Simulation summary

The (010) surface of monoclinic HfO2 (P21/c) (7.8 Å film) was studied in PBE0@PBE, where its computed minimum direct energy gap equals 4.132 eV. In the lab, bulk HfO2 (monoclinic, P21/c) shows a smallest direct gap of 5.61 eV (powder, 300 K, diffuse reflectance).
A sheet of trigonal ordered GaSe$_{0.5}$S$_{0.5}$ (P3m1) (3-layer slab) was studied in HSE06@PBE, where its computed minimum direct energy gap equals 2.345 eV.
trigonal ordered Cd$_{0.5}$Zn$_{0.5}$S (P3m1) was studied in PBE0@PBE, where its computed minimum direct energy gap equals 3.175 eV.
Within r2SCAN, a sheet of 2H-WSSe (2-layer slab) is found to have a computed minimum direct energy gap of 1.301 eV. In experiments on WSSe (alloy, P63/mmc), the optical gap is 1.77 eV (1 layer, micro-photoluminescence peak).
Within HSE06@PBE, the (0 1 0) surface of monoclinic ordered Zr$_{0.5}$Hf$_{0.5}$O$_{2}$ (P2$_{1}$/m) (3.4-Å-thick slab) is found to have a computed minimum direct energy gap of 6.293 eV.
Within r2SCAN+D3(BJ), trigonal InScSe$_{3}$ (P3m1) is found to have a computed minimum direct energy gap of 1.345 eV.
Within PBEsol, the (1 0 0) surface of orthorhombic Ga$_{3}$PAs$_{2}$ (Pmn2$_{1}$) (7.9-Å-thick slab) is found to have a computed minimum direct energy gap of 1.208 eV.
Ga2BAs3 (P3m1) was studied in HSE06, where its computed minimum direct energy gap equals 0.834 eV.